DFT results

[GGA-PBEsol] monoclinic Ta2Zn3O8 (C2/c): calculated widest gap in the density of states around EF = 3.582 eV, calculated E_gap (HOMO-LUMO) = 3.582 eV; vs experiment: band gap 4.5 eV (powder, UV-Vis diffuse reflectance)
[PBEsol+U] monoclinic ordered Mg0.4Zn0.6O (Cm), Ag-for-Zn substitution (Ag_Zn) (site 3 of 3), substitution level 1/9: calculated widest gap in the density of states around EF = 1.249 eV, calculated E_gap (HOMO-LUMO) = 0.000 eV; vs experiment: Mg0.4Zn0.6O (alloy, wurtzite, P63mc): optical gap 4.35 eV (film, 298 K, direct-gap plot, excitonic edge, barrier layer, optical transmittance)
[WC] In2GaAlO6 (R3): calculated widest gap in the density of states around EF = 2.094 eV, calculated E_gap (HOMO-LUMO) = 2.094 eV
[HSE] rhombohedral ordered Ge1.5Si1.5N4 (R3), B-for-Si substitution (B_Si), substitution level 1/6: calculated widest gap in the density of states around EF = 4.177 eV, calculated E_gap (HOMO-LUMO) = 0.000 eV, total spin magnetic moment of the cell = 1 μ_B, maximum local spin moment = 0.123 μ_B
[GGA-PBE] SnSSe, isolated sheet: calculated widest gap in the density of states around EF = 1.000 eV, calculated E_gap (HOMO-LUMO) = 1.000 eV
[HSE] NaTaN2 (R-3m), neutral Ta vacancy, 28-atom cell (remark: doubtful: the moment doesn't fit the electron count, so bands are partly filled on this k-mesh): calculated widest gap in the density of states around EF = 1.617 eV, calculated E_gap (HOMO-LUMO) = 0.000 eV, total spin magnetic moment of the cell = 2 μ_B, maximum local spin moment = 0.366 μ_B
[GGA-PBEsol] NbVO5 (Cc), Cl substituting for O (site 5 of 5), 1 in 20: calculated widest gap in the density of states around EF = 1.586 eV, calculated E_gap (HOMO-LUMO) = 0.359 eV
[HSE06@PBE] B2NP (R3m), neutral P vacancy, 52-atom cell: calculated widest gap in the density of states around EF = 1.740 eV, calculated E_gap (HOMO-LUMO) = 1.740 eV, maximum local spin moment = 0.156 μ_B
[revPBE] trigonal Hg2CdTe3 (P3m1), neutral missing Cd atom (v_Cd), 24 atoms per supercell: calculated widest gap in the density of states around EF = 0.382 eV, calculated E_gap (HOMO-LUMO) = 0.000 eV
[DFT-LDA] orthorhombic AlGa2N3 (Imm2), Hg-for-Ga substitution (Hg_Ga), substitution level 1/10 (remark: doubtful: the moment doesn't fit the electron count, so bands are partly filled on this k-mesh): calculated widest gap in the density of states around EF = 1.864 eV, calculated E_gap (HOMO-LUMO) = 0.000 eV; vs experiment: AlGa2N3 (alloy, P63mc): band gap 4.09 eV (film, photoluminescence peak)
[AM05] monoclinic GeSi2 (Cm): calculated widest gap in the density of states around EF = 0.334 eV, calculated E_gap (HOMO-LUMO) = 0.334 eV
[HSE06+D3(BJ)-ATM] monoclinic Sn3Cd3Cu2O8 (C2), neutral Cd antisite on the Sn site (Cd_Sn) (site 1 of 2), 32 atoms per supercell: calculated widest gap in the density of states around EF = 1.295 eV, calculated E_gap (HOMO-LUMO) = 1.295 eV
[optB88-vdW] trigonal ZrPCl (P3m1), Se-for-Cl substitution (Se_Cl), (0001)-oriented, in-plane biaxial strain of +2.4%, 1 of 9 sites doped: calculated widest gap in the density of states around EF = 1.369 eV, calculated E_gap (HOMO-LUMO) = 0.000 eV
[HSEsol] monoclinic SnSi5Ge6 (Cm), neutral Sn antisite on the Ge site (Sn_Ge) (site 5 of 6), 36 atoms per supercell: calculated widest gap in the density of states around EF = 0.998 eV, calculated E_gap (HOMO-LUMO) = 0.998 eV
[GGA-PBE] monoclinic GeSi2N4 (P21/m), neutral Ge antisite on the Si site (Ge_Si) (site 2 of 2), 28 atoms per supercell: calculated widest gap in the density of states around EF = 3.433 eV, calculated E_gap (HOMO-LUMO) = 3.433 eV
[r²SCAN] wurtzite GaN (P63mc), neutral N interstitial, 36-atom cell (remark: doubtful): calculated widest gap in the density of states around EF = 0.376 eV; vs experiment: undoped GaN (wurtzite, P63mc): band gap 3.4 eV (at Γ)
[HSE] hexagonal ordered KBeAs0.5P0.5 (P-6m2): calculated widest gap in the density of states around EF = 1.592 eV, calculated E_gap (HOMO-LUMO) = 1.592 eV
[GGA-PBE] rhombohedral ordered Li2S0.5Se0.5 (R-3m), As-for-S substitution (As_S), x_As = 14.3%: calculated widest gap in the density of states around EF = 2.287 eV, calculated E_gap (HOMO-LUMO) = 0.358 eV
[HSE06@PBE] monoclinic AlB3N4 (Pm), Hg-for-Al substitution (Hg_Al), substitution level 1/4: calculated widest gap in the density of states around EF = 1.805 eV, calculated E_gap (HOMO-LUMO) = 1.084 eV, total spin magnetic moment of the cell = 1 μ_B, maximum local spin moment = 0.154 μ_B
[LAK] rhombohedral ordered In0.5Al0.5N (R-3m), Sn-for-In substitution (Sn_In), x_Sn = 14.3%: calculated widest gap in the density of states around EF = 2.353 eV, calculated E_gap (HOMO-LUMO) = 0.000 eV; vs experiment: In0.5Al0.5N (alloy, wurtzite, P63mc): optical gap 2.56 eV (film, sputtered on sapphire, degenerate n-type 10^20-10^21 cm-3, Burstein-Moss shifted)
[vdW-DF-C09] orthorhombic ordered Mg0.5Zn0.5O (Pmc21): calculated widest gap in the density of states around EF = 2.141 eV, calculated E_gap (HOMO-LUMO) = 2.141 eV; vs experiment: Mg0.5Zn0.5O (alloy): band gap 4.5 eV (film)
[HSE06@PBE] monoclinic ordered Ga0.4Al0.6As (Cm), In-for-Ga substitution (In_Ga) (site 2 of 2), substitution level 1/6: calculated widest gap in the density of states around EF = 1.740 eV, calculated E_gap (HOMO-LUMO) = 1.740 eV
[LAK] tetragonal Al3As2Sb (I-4m2): calculated widest gap in the density of states around EF = 1.762 eV, calculated E_gap (HOMO-LUMO) = 1.762 eV
[r²SCAN] monoclinic Ge2SiC3 (Cm): calculated widest gap in the density of states around EF = 0.407 eV, calculated E_gap (HOMO-LUMO) = 0.407 eV
[rev-vdW-DF2] BiSbSeTe2 (Cm), neutral Se vacancy (6-fold site), 30-atom cell: calculated widest gap in the density of states around EF = 0.264 eV, calculated E_gap (HOMO-LUMO) = 0.264 eV
[PBE0] ZrSnSe4 (P-3m1): calculated widest gap in the density of states around EF = 1.722 eV, calculated E_gap (HOMO-LUMO) = 1.722 eV
[HSE] monoclinic ordered Sn2Si0.5Ge0.5N4 (Pm): calculated widest gap in the density of states around EF = 1.969 eV, calculated E_gap (HOMO-LUMO) = 1.969 eV
[HSE] rhombohedral Ag2ReCl6 (R-3), neutral Ag antisite on the Re site (Ag_Re), 36 atoms per supercell (remark: not the ground state; doubtful): calculated widest gap in the density of states around EF = 1.159 eV
[r²SCAN] Ga3P2As (I-4m2), neutral Ga vacancy (next to 2 As and 2 P), 30-atom cell: calculated widest gap in the density of states around EF = 1.440 eV, calculated E_gap (HOMO-LUMO) = 0.000 eV
[GGA-PBE] trigonal AlGa5N6 (P31m): calculated widest gap in the density of states around EF = 2.090 eV, calculated E_gap (HOMO-LUMO) = 2.090 eV
[HSE] rhombohedral SnSb2Te4 (R-3m): calculated widest gap in the density of states around EF = 0.478 eV, calculated E_gap (HOMO-LUMO) = 0.478 eV
[r²SCAN] cubic tungstia (WO3) (Im-3), Ta-for-W substitution (Ta_W), substitution level 1/8: calculated widest gap in the density of states around EF = 0.820 eV, calculated E_gap (HOMO-LUMO) = 0.000 eV; vs experiment: undoped WO3 (P21/c): band gap 2.6 eV